Simulation summary

## tetragonal Cd<sub>2</sub>TeSe (P-4m2)
HSE06+D3 results
net magnetic moment μ: 0.00 μB/atom

## Ge2Sb2Se5 (P-3m1)
rev-vdW-DF2 results
net magnetic moment μ: 0.00 μB/atom

## tetragonal Cu<sub>2</sub>MgSnTe<sub>4</sub> (I-4)
r²SCAN+rVV10 results
D<sub>calc</sub>: 5.48 g/cc
cohesive energy: 3.28 eV atom⁻¹

## trigonal ScTi<sub>2</sub>N<sub>3</sub> (P-3m1)
r²SCAN results
highest Γ-point phonon frequency without LO–TO splitting: 583 cm-1

## tetragonal Sc<sub>2</sub>Co (I4/mcm)
r²SCAN results
net magnetic moment μ: 0.00 μB/atom

## monoclinic BaV<sub>3</sub>O<sub>8</sub> (P2<sub>1</sub>/m)
r²SCAN+U results
V/N: 13.5 Å3/atom

## KRuP (P4/nmm)
r²SCAN+rVV10 results
density of states at the Fermi level: 0.341 per eV per atom

## cubic Na<sub>3</sub>AsS<sub>4</sub> (sodium thioarsenate) (I-43m)
r²SCAN results
bulk modulus B<sub>0</sub>: 26 GPa

## PbSb2O6-type strontium metaantimonate (P-31m)
r²SCAN results
V/N: 14.5 Å3/atom
expt.: volume 14.35 Å³/atom (294 K, diffraction)

## triclinic Na<sub>4</sub>VO<sub>4</sub> (111) (P-1)
r²SCAN results
remark: may be polar
E<sub>surf</sub>: 0.50 J m-2

## Zn2PI (I-42d)
r²SCAN results
bulk modulus B<sub>0</sub>: 44 GPa

## tetragonal Th<sub>2</sub>Ni<sub>2</sub>Pd (211) (P4/mbm), non-spin-polarized
r²SCAN results
E<sub>surf</sub>: 1.31 J m-2

## Tb2FeGa6 (Fm-3m)
r²SCAN results
remark: 4f moments left out
net magnetic moment μ: 0.25 μB/atom

## hexagonal Laves phase MgCo<sub>2</sub>
PBEsol+DMFT at 600 K with a fixed double counting, paramagnetic results
DMFT-calculated electronic gap of the paramagnet: 0.0 eV
DFT+DMFT mass enhancement factor: 1.88
DMFT Sommerfeld coefficient per mole of formula units: 25.4 mJ/(mol K²)
largest unscreened (instantaneous) local moment along one axis within DMFT: 1.50 μ_B
maximum persistent local moment μ<sub>loc</sub> (one Cartesian component, paramagnetic DMFT): 0.55 μ_B

## tetragonal ZnSeO<sub>4</sub> (zinc selenate) (I-4)
r²SCAN results
D<sub>calc</sub>: 3.45 g/cc
cohesive energy: 3.57 eV atom⁻¹

## MoMnAs2 (P21/m), (011) surface
r²SCAN results
work function φ: 4.87 eV

## trigonal Ti<sub>5</sub>Mn<sub>7</sub> (P-3m1)
r²SCAN results
maximum on-site magnetic moment: 2.64 μ_B
magnetization: 0.51 T
absolute value of the spin polarization at E<sub>F</sub>: 6 %

## cubic LiZnSb (lithium zinc antimonide) (F-43m), (110) surface
r²SCAN results
E<sub>surf</sub>: 0.42 J m-2

## La2Co2O3Se2 (I4/mmm)
r²SCAN results
net magnetic moment μ: 0.00 μB/atom

## Hf5CuSn3 (P63/mcm)
r²SCAN results
rigidity modulus: 70 GPa
modulus of elasticity: 176 GPa

## triclinic BaY<sub>2</sub>Si<sub>2</sub>O<sub>7</sub>F<sub>2</sub> (P-1)
diffusion Monte Carlo on cohesion (with LDA's fixed nodes, against r²SCAN) results
cohesive energy correction ΔE<sub>coh</sub> from diffusion quantum Monte Carlo: 0.01 eV atom⁻¹

## V3GaC2 (P63/mmc)
r²SCAN results
bulk modulus B<sub>0</sub>: 216 GPa

## monoclinic La<sub>2</sub>NiCoO<sub>6</sub> (P2<sub>1</sub>/c)
HSE results
theoretical smallest direct gap: 2.38 eV
D<sub>calc</sub>: 7.17 g/cc

## trigonal GeTe<sub>2</sub> (germanium ditelluride) (P-3m1)
r²SCAN+rVV10 results
rigidity modulus: 8 GPa
modulus of elasticity: 24 GPa